| formula | symmetry | system | functional | cell volume per atom [Å3/atom] | measured |
|---|---|---|---|---|---|
| Y2FeC | Immm | spins alternating (110) planes | GGA-PBEsol | 20.3 | - |
| KSrP | P4/nmm, no. 129 | - | PET-OMAD-S+D3(BJ) (machine-learned potential) | 32.7 | - |
| GeHgS2 | P3m1, no. 156 | - | r²SCAN | 23.8 | - |
| EuPd5 | P6/mmm, no. 191 | -0.5% biaxial strain in the (0001) plane | PET-OMat-S (machine-learned potential) | 18.6 | - |
| Ti4Mo | I4/m | - | r²SCAN | 16.8 | - |
| Cs2KCoF6 | Fm-3m, no. 225 | - | GGA-PBEsol | 18.0 | - |
| AlB3N4 | Imm2, no. 44 | - | r²SCAN+D3(BJ) | 10.3 | - |
| UAl2 | Fd-3m, no. 227 | +2% uniaxial strain along [001] | TM | 18.7 | - |
| BaHfP2 | R-3m, no. 166 | - | GGA-PBEsol | 23.5 | - |
| V5W3Pd4 | I4mm, no. 107 | I4mm order with 50% unlike pairs | r²SCAN | 14.5 | - |
| MnOs3Al2 | Cmmm, no. 65 | at 8 GPa | GGA-PBEsol | 12.8 | - |
| L21 MnCo2Ge | - | +0.8% biaxial strain in the (001) plane | r²SCAN | 11.6 | - |
| Pb6Se5Te | P-3m1, no. 164 | - | GGA-PBEsol | 29.2 | - |
| Zr3Sc3Rh4In6 | Amm2, no. 38 | - | GGA-PBEsol | 19.4 | - |
| NiAgCu2Al6 | P3m1, no. 156 | - | GGA-PBEsol | 14.9 | - |
| C6H4S4 | P2_1/c, no. 14 | - | HSE06+D3 | 14.3 | volume 13.96 Å³/atom (150 K, diffraction) |
| Cr4Ru | I4/m, no. 87 | -3% biaxial strain in the (100) plane | r²SCAN | 11.4 | - |
| TcPt3O6 | Cmmm, no. 65 | - | r²SCAN+SOC | 11.3 | - |
| Hf3Ta2SbN6 | P3m1, no. 156 | - | GGA-PBEsol | 11.8 | - |
| VMoSiGe3 | Cm, no. 8 | - | MACE-MPA-0 (machine-learned potential) | 14.7 | - |
| C12H4I4O2S4 | P-1, no. 2 | at 1.5 GPa | r²SCAN+D4 | 15.5 | C12H4I4O2S4 (P-1) at ambient pressure: volume 17.76 Å³/atom (300 K, diffraction) |
| IrNi4CuAl4 | Cm, no. 8 | +1.5% biaxial strain in the (100) plane | PET-OMat-S (machine-learned potential) | 12.5 | - |
| Tl3AsSeS2 | Cm | - | optB88-vdW | 28.7 | - |
| LaY2Co4Ga2 | C2/m | - | r²SCAN | 18.7 | - |
| WPt4 | I4/m, no. 87 | +2.4% biaxial strain in the (110) plane | EAM (force field) | 15.9 | - |
| Au2CuPbS4 | I-42m, no. 121 | - | GGA-PBEsol | 22.1 | - |
| Lu2In2SeS5 | Cm, no. 8 | - | r²SCAN+D3(BJ) | 25.1 | - |
| ordered Sn0.25Ge0.75 | R3m, no. 160 | at 0.5 GPa | GGA-PBEsol | 25.5 | - |
| CoNi5 | C2/m, no. 12 | -1% biaxial strain in the (001) plane | GGA-PBEsol | 10.2 | - |
| Ti3S4SeTe | P3m1 | at 8 GPa | GFN1-xTB (tight binding) | 15.9 | - |
| Zn6Hg2S6TeSe | Imm2, no. 44 | -1.6% biaxial strain in the (001) plane | HSE | 22.5 | - |
| PuRh3 | Pm-3m, no. 221 | +1.2% biaxial strain in the (111) plane | GGA-PBEsol | 15.4 | unstrained PuRh3 (Pm-3m): volume 16.11 Å³/atom (diffraction) |